Simulation summary

NbReS<sub>6</sub>W, nanosheet, +2.4% biaxial strain in its plane / HSE06@PBE / ionization potential (IP): 5.79 eV
AlCr<sub>4</sub>CuTe<sub>8</sub> in F-43m, cubic, -1.2% uniaxial strain along [110] / DFT-PBE / maximum site-projected spin moment: 2.961 μ_B / E(ε) − E(0): 0.675 meV per atom / uniaxial normal stress (compression negative): -0.674 GPa
wurtzite MgO, +1.6% uniaxial strain along [11-20], other dimensions held / HSE06@PBE / theoretical smallest direct gap: 4.946 eV [measured: unstrained MgO (Fm-3m): band gap = 7.8 eV (direct)]
C<sub>3</sub>NTi<sub>4</sub> in Pm-3m, cubic / DFT-PBEsol / volume per atom: 9.7 Å^3/atom
IrO<sub>4</sub>Sr<sub>2</sub> in I4/mmm, tetragonal / CHGNet 0.3.0 (machine-learned potential) / volume per atom: 14.3 Å^3/atom [measured: IrO4Sr2 (I41/acd): volume = 13.89 Å³/atom (diffraction)]
Hf<sub>3</sub>Ni<sub>2</sub>Si<sub>3</sub> in Cmcm, orthorhombic, +2% biaxial strain in the (001) plane / DFT-r2SCAN / volume per atom: 15.4 Å^3/atom [measured: unstrained Hf3Ni2Si3 (Cmcm): volume = 15.35 Å³/atom (diffraction)]
Br<sub>2</sub>ClCsSc in P4/mmm, tetragonal, +0.75% biaxial strain in the (110) plane / rev-vdW-DF2 / theoretical energy band gap: 0.00 eV
O<sub>8</sub>SiTi<sub>3</sub> in C2/m, monoclinic / DFT-PBE / directional harmonic mean hole mass ⟨1/m<sub>h</sub>*⟩⁻¹: 2.185 m₀
Cd<sub>2</sub>Sb<sub>2</sub>Te<sub>5</sub> in P-3m1, trigonal, +1.5% uniaxial strain along [11-20] / PET-OMat-S+D3(BJ) (machine-learned potential) / volume per atom: 29.6 Å^3/atom
Ni<sub>2</sub>Th in Fd-3m, cubic / DFT-PBEsol / ν (Hill average): 0.355 / speed of sound (longitudinal, polycrystalline): 4.122 km/s / transverse wave speed c<sub>T</sub> in a polycrystalline solid: 1.953 km/s / Θ<sub>D</sub> (elastic): 261.6 K
Ba<sub>2</sub>O<sub>9</sub>SrZr<sub>3</sub> in Cmmm, orthorhombic / PW91 / theoretical smallest direct gap: 3.492 eV
Ni<sub>2</sub>Sb<sub>2</sub>SrTi in R3m, rhombohedral / BLYP / E<sub>f</sub>: -0.53 eV per atom
AlGeMo<sub>6</sub> in Pm-3, cubic / SCAN (remark: doubtful: it includes the strain energy of another functional's geometry) / E<sub>f</sub>: -0.23 eV per atom
BiCuP<sub>2</sub>Se<sub>6</sub> in P-31c, trigonal, +1.5% uniaxial strain along [11-20] / MACE-MPA-0+D3(BJ) (machine-learned potential) / volume per atom: 24.4 Å^3/atom [measured: unstrained BiCuP2Se6 (P-31c): volume = 24.57 Å³/atom (293 K, diffraction)]
ordered Mg<sub>0.25</sub>Cd<sub>0.25</sub>Zn<sub>0.5</sub>Te in Cm, monoclinic, -0.75% biaxial strain in the (001) plane / DFT-PBEsol / volume per atom: 30.3 Å^3/atom
PbGa in I-4m2 / MACE-MPA-0 (machine-learned potential) / E<sub>f</sub>: 0.15 eV per atom